crystal	symmetry	system	functional	remark	result	measured
ZnGeAs2	R3m	-	MS-PBEl	-	density of states within about 0.2 eV of the Fermi level 0.149 states/eV per atom	-
CdSnAsSb	R3m	+4.5% uniaxial strain along [0001], other dimensions held	PBEsol+D3(BJ)	-	density of states within about 0.2 eV of the Fermi level 0.102 states/eV per atom; energy relative to the unstrained cell 13.71 meV/atom; uniaxial stress, positive in tension 3.259 GPa	-
CaMn2P2	P2_1/m	-	PBEsol+SOC	doubtful	density of states within about 0.2 eV of the Fermi level 0.832 states/eV per atom; largest spin moment on one atom 1.400 μB; largest orbital moment on one atom, in size 0.025 μB	CaMn2P2 (P-3m1): ordered moment = 4.2 μB (single crystal, for Mn, 6 K, single-crystal neutron diffraction)
CaLaPdZn	F-43m	on the lattice of CaLaPdAu	DFT-LDA	-	density of states within about 0.2 eV of the Fermi level 0.667 states/eV per atom; mean Fermi velocity 4.704 10⁵ m/s	-
Ti2CSi	Pmn21	on the lattice of Zr2CSi	MS1	-	density of states within about 0.2 eV of the Fermi level 0.363 states/eV per atom	-
Li3Tl	Fm-3m	at 3 GPa	AM05	-	density of states within about 0.2 eV of the Fermi level 0.359 states/eV per atom; mean Fermi velocity 9.018 10⁵ m/s	-
Sc2RuPd	P4/mmm	on the lattice of Sc2RuNi	AM05	-	density of states within about 0.2 eV of the Fermi level 0.312 states/eV per atom	-
Mn2NiAl3	P4/mmm	-	PBEsol+SOC	-	density of states within about 0.2 eV of the Fermi level 0.494 states/eV per atom; largest spin moment on one atom 2.134 μB; largest orbital moment on one atom, in size 0.029 μB	-
TaGeP	P4/nmm	-	r²SCAN+SOC	-	density of states within about 0.2 eV of the Fermi level 0.212 states/eV per atom	-
Ba2Cu3S5	Cmmm	+1% biaxial strain in the (001) plane	HISS	doubtful: it relaxed to a cell whose proportions differ from the given one's by over 8%	density of states within about 0.2 eV of the Fermi level 0.095 states/eV per atom; energy relative to the unstrained cell 2.109 meV/atom; mean in-plane stress, positive in tension 1.353 GPa	-
Y2InGa	Amm2	-	r²SCAN	-	density of states within about 0.2 eV of the Fermi level 0.765 states/eV per atom; Drude plasma energy (mean over directions) 3.229 eV; resistivity times mean free path, ρλ (mean over directions) 18.03 10⁻¹⁶ Ω m²	-
Tl2VF6	Fm-3m	-	GGA-PBEsol	doubtful: the average over energy may be far from the value at the Fermi level itself, and can even change the other way	density of states within about 0.2 eV of the Fermi level 0.871 states/eV per atom	-
Ba2ZrTaO6	Fm-3m	-	GGA-PBEsol	-	density of states within about 0.2 eV of the Fermi level 0.190 states/eV per atom; shear modulus (Hill average) 91.74 GPa; Young's modulus (Hill average) 234.8 GPa; elastic constant C11 348.1 GPa; elastic constant C12 91.98 GPa; elastic constant C44 73.20 GPa	-
Sr2YScPt4Zn2	C222	-	r²SCAN+rVV10	-	density of states within about 0.2 eV of the Fermi level 0.469 states/eV per atom	-
CaGe	Cmcm	+1.5% biaxial strain in the (001) plane	r²SCAN	-	density of states within about 0.2 eV of the Fermi level 0.378 states/eV per atom; energy relative to the unstrained cell 3.762 meV/atom; mean in-plane stress, positive in tension 1.572 GPa	-
La6As3P	Cm	+1.5% uniaxial strain along [100], other dimensions held	BEEF-vdW	-	density of states within about 0.2 eV of the Fermi level 0.881 states/eV per atom; energy relative to the unstrained cell 1.353 meV/atom; uniaxial stress, positive in tension 0.862 GPa	-